[DFT-PBE] intermetallic TiAlCo4 (space group F-43m): density of states within about 0.2 eV of the Fermi energy = 1.303 states/eV per atom, spin polarization around the Fermi energy = -39.32 %, maximum spin magnetic moment on a single atom = 0.875 μ_B
[DFT-PBEsol] cubic caesium lead fluoride (space group Pm-3m), under uniaxial strain of +1.5% in the [001] direction, other dimensions fixed: average nearest-neighbor distance ⟨dNN⟩ = 2.608 Å, shortest center-to-vertex distance in the Pb coordination polyhedron = 2.402 Å, first-shell Pb bond distance (max.) = 2.438 Å
[PET-OMat-S (machine-learned potential)] ordered YSc0.75Al0.25N2 (space group P2/m): Voigt–Reuss–Hill shear modulus = 111.2 GPa, modulus of elasticity (Hill average) = 273.4 GPa, Voigt-Reuss-Hill Poisson ratio ν_VRH = 0.230, polycrystalline longitudinal sound velocity = 7.868 km/s, transverse elastic wave velocity in the polycrystal = 4.662 km/s, Debye temperature derived from elastic moduli = 657.6 K
[DFT-PBEsol] mu-Ta7Fe6: mean atomic volume = 14.1 Å³/atom
[DFT-PBEsol] NaTiSi2O6 (space group C2/c), [100] axis strained uniaxially by +1.5% (remark: doubtful: the gap is so narrow that the bands may be crossed or inverted): calculated E_gap = 0.12 eV
[DFT-PBE] RuNiGe2 (ruthenium nickel germanide) (space group P21), (010) plane strained biaxially by -3% (remark: doubtful): density of states within about 0.2 eV of the Fermi energy = 0.172 states/eV per atom
[MACE-MPA-0 (machine-learned potential)] intermetallic Au3NiSn4 (space group P-3m1): heat of formation = -0.20 eV/atom
[DFT (r2SCAN)] MoS2 (moly disulfide), sheet: CBM depth below vacuum = 4.45 eV
[PBE+U] LiGdPt6O8 (lithium gadolinium platinum oxide) (space group Pm-3): maximum spin magnetic moment on a single atom = 6.840 μ_B
[r2SCANh] HfO2 (hafnium(IV) oxide) (space group Pbcn): calculated E_gap = 6.23 eV; vs expt.: HfO2 (phase not stated): band gap 5.6 eV
[vdW-DF-cx] C15 CaNi2 (space group Fd-3m): density of states within about 0.2 eV of the Fermi energy = 0.874 states/eV per atom
[DFT (LDA)] intermetallic Li2CuBi (space group Fm-3m), at 8 GPa: density of states within about 0.2 eV of the Fermi energy = 0.295 states/eV per atom, average Fermi velocity = 7.926 10⁵ m/s
[SCAN] Mn2Ni4ZnGe (space group C2/m): density of states within about 0.2 eV of the Fermi energy = 0.396 states/eV per atom, spin polarization around the Fermi energy = 2.85 %, maximum spin magnetic moment on a single atom = 3.606 μ_B
[DFT-PBEsol] KBe2BO3F2 (space group R32), started as C2: mean atomic volume = 11.8 Å³/atom; vs expt.: volume 11.78 Å³/atom (diffraction)
[DFT-PBE] In3ScO6 (indium scandium oxide) (space group R3), same cell size and shape as In3GaO6: lowest q = 0 optical phonon frequency ν_opt (minus sign if imaginary) = 133.1 cm⁻¹, ε∞ (isotropic average) = 4.728, static refractive index n(0) averaged over directions = 2.175, ne − no = -0.071
[DFT-PBEsol] Hf3SnO8 (hafnium tin oxide) (space group Pmmm): calculated Eg (direct) = 1.979 eV